First-principles data

DFT (PBEsol) predicts that Zn2GaSc3O8 (R-3m, no. 166) has a lowest optical phonon at the zone centre (negative if imaginary) of 104.0 cm⁻¹, a mean electronic relative permittivity of 4.507, a long-wavelength refractive index (mean over directions) of 2.123 and a birefringence (extraordinary less ordinary index) of -0.030.
MS2 predicts that high-temperature hexagonal cesium copper trichloride has a net magnetic moment of 0.20 μB/atom.
DFT (PBEsol) gives 2H-barium manganite (P63/mmc, no. 194) ((0001) biaxial strain, ε = +1.5%) a largest spin moment on one atom of 2.676 μB, an energy relative to the unstrained cell of 3.658 meV/atom and a mean in-plane stress, positive in tension of 3.032 GPa. In experiments on unstrained BaMnO3 (P63/mmc), the ordered moment is 1.31 μB (for Mn, 1.7 K, neutron powder diffraction).
SevenNet-l3i5 (machine-learned potential) predicts that Sr3ZrRuO7 (I4mm, no. 107) (P = 4 GPa) has a volume of 14.2 Å³/atom.
DFT (PBE) predicts that ZrTi2TaVN5 (Imm2, no. 44) (-4.5% [001] uniaxial strain) has a volume of 10.1 Å³/atom.
DFT (PBE) gives Mn2FePt (P4/mmm, no. 123) a density of states within about 0.2 eV of the Fermi level of 0.878 states/eV per atom, a spin polarisation near the Fermi level of 53.75 % and a largest spin moment on one atom of 3.619 μB.
PBE0@PBE gives CO2 (C2221) a calculated band gap of 10.14 eV.
MACE-MPA-0 (machine-learned potential) predicts that TaRu3 (Pm-3m, no. 221) (at the lattice parameters of TaCo3) has a lowest optical phonon at the zone centre (negative if imaginary) of 183.6 cm⁻¹.
DFT (PBE) gives InAlGa2O6 (R3, no. 146) a mean electron effective mass of 0.23 m_e.
MACE-MPA-0 (machine-learned potential) gives TaPO (P21/c, no. 14) (remark: doubtful: it relaxed to a cell whose proportions differ from the given one's by over 8%) a lowest optical phonon at the zone centre (negative if imaginary) of 33.34 cm⁻¹.
PET-OMat-S (machine-learned potential) predicts that ordered PbSe0.5Te0.5 (Cm, no. 8) has an energy relative to the C2/m order of -5.861 meV/atom.
DFT (LDA) predicts that GaB2N2As (P3m1, no. 156) has a formation energy of -0.38 eV/atom.
DFT (PBEsol) gives berlinite (AlPO4) (P3121) (+1.6% biaxial strain in the (0001) plane) a volume of 13.6 Å³/atom. In experiments on unstrained AlPO4 (P3121), the volume is 12.86 Å³/atom (diffraction).
DFT (PBEsol) predicts that Al4HfTaC5 (R3m, no. 160) has a volume of 11.4 Å³/atom.
r2SCAN+rVV10 gives B6N5Sb (Amm2) a density of states within about 0.4 eV of the Fermi level of 0.130 states/eV per atom.
DFT (LDA) gives θ-Al2Cu (I4/mcm, no. 140) a formation energy of -0.19 eV/atom. Experiment gives it a formation enthalpy of -40.2 kJ/mol, or -0.139 eV/atom (θ).
AM05 gives NbTi3Si2Ge2 (Pmmm) (remark: doubtful: it includes the strain energy of another functional's geometry) a formation energy of -0.52 eV/atom.
MACE-MPA-0 (machine-learned potential) gives vanadium dioxide(B) (C2/m, no. 12) (shear strain of +6.75% between the [010] and [100] directions) an energy relative to the unstrained cell of 6.432 meV/atom and a shear stress of 2.601 GPa.
PBE+D3(BJ) predicts that SbB3N4 (Pmm2, no. 25) (at the lattice parameters of AlB3N4) has a mean distance to the nearest neighbour of 1.487 Å and a mean distance from the Sb site to its 3 nearest neighbours of 1.820 Å.
DFT (r2SCAN) gives In2Al4NP5 (Cm, no. 8) (+1.5% [100] uniaxial strain, lateral dimensions fixed) an energy relative to the unstrained cell of 2.273 meV/atom and a uniaxial stress, positive in tension of 2.475 GPa.
MS2 predicts that a 2D sheet of BN (boron nitride) (+1.5% in-plane biaxial strain) (remark: without LO-TO splitting) has a highest zone-center phonon frequency of 1305 cm-1.
SCAN predicts that H2HgSiO4 (Pmc21) has a mean electron effective mass of 0.32 m_e.
rVV10 gives Ni8CO (P4/mmm, no. 123) (nonmagnetic calculation) a density of states within about 0.2 eV of the Fermi level of 1.506 states/eV per atom.
CHGNet 0.3.0+D3(BJ) (machine-learned potential) gives GaS (P-6m2) (+3% biaxial strain in the (0001) plane, other dimensions held) an energy relative to the unstrained cell of 12.83 meV/atom and a mean in-plane stress, positive in tension of 2.878 GPa.
DFT (PBEsol) predicts that C15 CaAl2 (Fd-3m) (+1% biaxial strain in the (001) plane) has a density of 2.460 g/cm³, a mean distance to the nearest neighbour of 2.971 Å, a shortest distance from Ca to its first shell of neighbours of 3.285 Å, a longest distance from Ca to its first shell of neighbours of 3.455 Å and a strain normal to the (001) plane of -0.430 %. Measurements on unstrained CaAl2 (Fd-3m) find a density of 2.405 g/cm³ (X-ray density).
DFT (LDA) gives NbCu5 (P6322) (remark: doubtful: the average over energy may be far from the value at the Fermi level itself, and can even change the other way) a density of states within about 0.4 eV of the Fermi level of 0.609 states/eV per atom.
GW (G0W0@LDA) predicts that ScTaO4 (scandium tantalate) (Cmmm, no. 65) has a calculated band gap of 4.31 eV.
DFT (LDA) gives LuAu2 (I4/mmm, no. 139) a volume of 18.8 Å³/atom.
HSE06@PBE gives NaLi2F3 (Immm, no. 71) (P = 3 GPa) a calculated smallest direct gap of 10.12 eV.
WC gives ordered Ru3Ge0.5Sn0.5 (R-3m, no. 166) a density of states within about 0.2 eV of the Fermi level of 1.067 states/eV per atom, a spin polarisation near the Fermi level of 1.04 % and a largest spin moment on one atom of 0.750 μB.
DFT (PBEsol) gives Sn3GeO8 (C2/m) (+1.5% biaxial strain in the (001) plane) a mean electron effective mass of 0.17 m_e.
DFT (r2SCAN) predicts that Pd6GeSi2 (P-62m) (+1% biaxial strain in the (0001) plane) has a volume of 14.5 Å³/atom.